Computed values

When Bi2CoNiO6 (space group P4mm) (+1% uniaxial strain along [001]) is calculated with rev-vdW-DF2, the average Poisson strain is -0.210 %.
We ran PET-OMAD-S (machine-learned potential) on ZrTi₃Si₂Ge₂ (space group Pmm2) (remark: without LO-TO splitting) and found that its top zone-centre optical mode is 349 cm-1.
When AlB₅Sb₆ (space group Amm2) is calculated with PET-MAD-S 1.6+D3(BJ) (machine-learned potential), the lowest zone-centre optic mode frequency (negative when imaginary) is -157.3 cm-1.
When face-centered cubic palladium is calculated with LDA, the bulk modulus K is 228 GPa. In experiments on it, the bulk modulus is 180 GPa (fcc).
We ran LDA on GeBiSb3Te7 (space group P3m1) and found that its volume is 30.3 Å³/atom.
When a nanosheet of WTiMoS₆ (in-plane uniaxial ε = +0.5%, ⊥ shortest lattice translation) is calculated with GFN1-xTB (tight binding) (remark: doubtful: the gap is so narrow that the bands may be crossed or inverted), the calculated minimum direct band gap is 0.086 eV.
When ZrTaSiGe (space group Pmm2) is calculated with PET-OMAD-S (machine-learned potential), the bulk modulus K is 139 GPa.
When Cd₃Be₃S₅Se (space group P3m1) is calculated with PBEsol, the volume is 19.7 Å³/atom.
When FePt₄Ni₃ (space group P4mm) is calculated with PBE, the formation energy is -0.10 eV atom⁻¹.
When Li₄TiCO₆ (space group C2) is calculated with PBEsol, the volume is 9.9 Å³/atom.
We ran r2SCAN+rVV10 on Fe4Co3Ni (space group P4/mmm) (remark: doubtful: it includes the strain energy of another functional's geometry) and found that its formation energy is -0.16 eV atom⁻¹.
When AuZn₃ (space group Pm3̄m) (at the lattice parameters of AuCu₃) is calculated with PBEsol, the DOS near EF (about ±0.2 eV) is 0.201 states/eV per atom, the shear modulus (VRH average) is 60.31 GPa, the aggregate Young's modulus Y (VRH) is 166.2 GPa, the elastic stiffness c11 is 278.3 GPa, the elastic stiffness c12 is 201.5 GPa and the elastic stiffness c44 is 81.63 GPa.
When scandium aluminate (space group C2/m) (-2.25% isotropic strain within the (001) plane) is calculated with PBE, the calculated electronic band gap is 4.00 eV.
We ran SevenNet-0 (machine-learned potential) on TaTiSiGe (space group Pm) (remark: without LO-TO splitting) and found that its top zone-centre optical mode is 339 cm-1.
We ran PBE on FePtPdNi (space group Pmmm) and found that its volume is 13.7 Å³/atom.
When NiPt (space group R3̄m) is calculated with LDA (VWN), the net magnetic moment μ is 0.49 μB/atom. Experiment gives Ni0.5Pt0.5 (alloy, Fm-3m) a saturation moment per atom of 0.22 μB (average moment per atom).
When TiSn₃S₈ (space group R3̄m) is calculated with PBEsol, the theoretical density is 4.114 g/cc, the mean nearest-neighbor separation is 2.497 Å, the unit cell dimension a is 7.323 Å, the unit-cell edge length c is 17.22 Å and the average nearest-neighbor distance at the 6-coordinate Ti site is 2.448 Å.
When CdZnO2 (space group P3m1) (+2.4% biaxial strain in the (0001) plane, other dimensions held) is calculated with PET-OMAD-S (machine-learned potential) (remark: without LO-TO splitting), the top zone-centre optical mode is 493 cm-1.
When wurtzite GaN (space group P63mc) is calculated with PBEsol+D3(BJ), the calculated electronic band gap is 1.99 eV. Measurements on it find a band gap of 3.39 eV (wurtzite, 298 K).
When LiSbS2 (space group C2/c) is calculated with PBEsol, the volume is 19.8 Å³/atom.
We ran r2SCAN+D3(BJ) on wurtzite aluminum nitride (space group P6₃mc) (+1.5% biaxial strain in (0001), no Poisson relaxation) and found that its calculated minimum direct band gap is 4.614 eV. In experiments on unstrained AlN (hexagonal, P63mc), the band gap is 6.28 eV (0 K).
We ran WC on BaSe3 (space group P-421m) (remark: without LO-TO splitting) and found that its top zone-centre optical mode is 241 cm-1.
When Al₃Sb₂As (space group I4̄m2) is calculated with LDA, the formation energy is -0.23 eV atom⁻¹.
When tetragonal BaFe2As2 (space group I4/mmm) is calculated with PBE (remark: doubtful), the unit cell dimension a is 3.963 Å, the unit-cell edge length c is 12.59 Å, the theoretical density is 6.700 g/cc, the mean nearest-neighbor separation is 2.538 Å, the distance from iron to the closest atom in its first coordination shell is 2.320 Å and the maximum distance from Fe to its first-shell neighbors is 2.320 Å. In the lab, it shows a = 3.962, c = 13.017 Å (ThCr2Si2 type, 298 K).